Computed values

Crystal, Space group, Method, Volume [A^3/atom], expt.
NaLu(SO₄)₂, I-4, DFT (r2SCAN), 10.7, -
Li2BaBi2, P4/nmm, DFT (r2SCAN), 28.4, -
Be₇Cd₈SnSi₁₆As₃₂, I-4, hybrid DFT (HSE06), 21.9, -
K2CuNbSe4, Fddd, r²SCAN+rVV10, 28.4, -
ordered Mg₀.₂₅Zn₀.₇₅Te, I-42m, r²SCANh, 29.8, -
CsGaSe₃, P2₁/c, r²SCAN+rVV10, 31.7, volume 32.34 Å³/atom (diffraction)
Sc₂Hf₂N₃, C2/m, r²SCAN+rVV10, 13.1, -
SiTe, R3m, optB86b-vdW, 25.1, -
ZrP₄O₁₂, Pbcn, DFT (r2SCAN), 12.9, -
Ba₅Nb₂O₉(O₂), C2/c, hybrid DFT (HSE06), 16.2, -
CaNi₄O₈, R-3m, DFT (r2SCAN), 11.9, -
Cu5Au5Al2, C2/m, DFT (r2SCAN), 14.5, -
Ag₂HgSiSe₃S, P1, DFT (r2SCAN), 24.6, -
Mg4Ta6O19, I23, r²SCAN+rVV10, 11.8, -
Cs₂Pb₂Te₃, C2/c, r²SCAN+rVV10, 42.8, -
Pd13Se2, P-1, DFT (r2SCAN), 15.4, -